First-principles data

Compound & Space group & Case & experiment & Functional & Remark & Result \\
\hline
molybdenum(IV) selenide & - & 2D sheet & - & PBE0@PBE & - & ionization potential 5.79 eV \\
YSc$_2$In$_2$N$_5$ & Imm2 & +2% (001) biaxial strain, out-of-plane dimension fixed & - & optB88-vdW & - & hole mass (harmonic mean over directions) 0.293 m_e \\
ordered Sn$_{0.5}$Ge$_{0.5}$S$_{0.25}$Se$_{0.75}$ & Pm & uniaxial strain ∥ [100]: +2.4%, transverse dimensions constant & - & rev-vdW-DF2 & - & mean distance to the nearest neighbour 2.606 Å; shortest distance from Ge to its first shell of neighbours 2.441 Å; longest distance from Ge to its first shell of neighbours 2.648 Å \\
ordered Sn$_{0.5}$Si$_{0.5}$O$_2$ & Pmn2$_1$ & - & - & PBE & - & energy of formation -1.99 eV per atom \\
GeSb$_2$S$_4$ & R3m & -0.5% uniaxial strain parallel to [0001] & - & r²SCAN+rVV10 & - & volume 23.2 Å³ per atom \\
CdHgI4 & C2/m & - & - & PBE+D3(BJ) & - & bulk modulus 18 GPa \\
Pb2HfSnO6 & P4/m & - & - & PBEsol & - & energy of formation -2.01 eV per atom \\
Be$_3$MgS$_2$Te$_2$ & R3m & - & - & PBEsol+D3(BJ) & - & hole mass (harmonic mean over directions) 0.371 m_e \\
lead zirconium oxide & Amm2 & - & - & PBEsol & - & energy of formation -2.57 eV per atom \\
BaAgAs & P63/mmc & -3% biaxial strain in the (10-10) plane & unstrained BaAgAs (P63/mmc): volume 27.32 Å³/atom (diffraction) & PBEsol & - & volume 25.8 Å³ per atom \\
Hf$_4$Zr$_3$Sn & Pmm2 & uniaxial strain ∥ [010]: -1.5%, transverse dimensions constant & - & MACE-MPA-0 (machine-learned potential) & - & energy relative to the unstrained cell 2.877 meV/atom; uniaxial stress, positive in tension -2.813 GPa \\
WSSe & - & 2D sheet, strained -1.5% along both in-plane axes & - & PBE & doubtful & ionization potential 5.77 eV \\
Cr$_3$C$_2$N & P-62m & biaxially strained by -1.6% in the (0001) plane & - & AM05 & doubtful & density of states within about 0.2 eV of the Fermi level 0.392 states/eV per atom; energy relative to the unstrained cell 10.61 meV/atom; mean in-plane stress, positive in tension -13.53 GPa \\
galena (lead sulphide) & - & uniaxial strain ∥ [111]: +3.6%, transverse dimensions constant & - & PBE & - & energy relative to the unstrained cell 8.311 meV/atom; uniaxial stress, positive in tension 2.761 GPa \\
indium mononitride & - & - & C12 104 GPa (wurtzite, 300 K); InN (P63mc): C11 225 GPa (film, grazing-incidence inelastic x-ray scattering), C13 108 GPa (film, grazing-incidence inelastic x-ray scattering), C33 265 GPa (film, grazing-incidence inelastic x-ray scattering) & GFN1-xTB (tight binding) & - & shear modulus (Hill average) 28.55 GPa; Young's modulus (Hill average) 76.22 GPa; elastic constant C11 118.8 GPa; elastic constant C12 56.96 GPa; elastic constant C13 52.32 GPa; elastic constant C33 130.8 GPa \\
Fe2WMoO8 & P2 & - & - & PBE & - & lattice constant a 4.695 Å; lattice constant b 5.716 Å; lattice constant c 4.979 Å; density 6.456 g/cm³; mean distance to the nearest neighbour 1.899 Å; β of the conventional cell 90.24 ° \\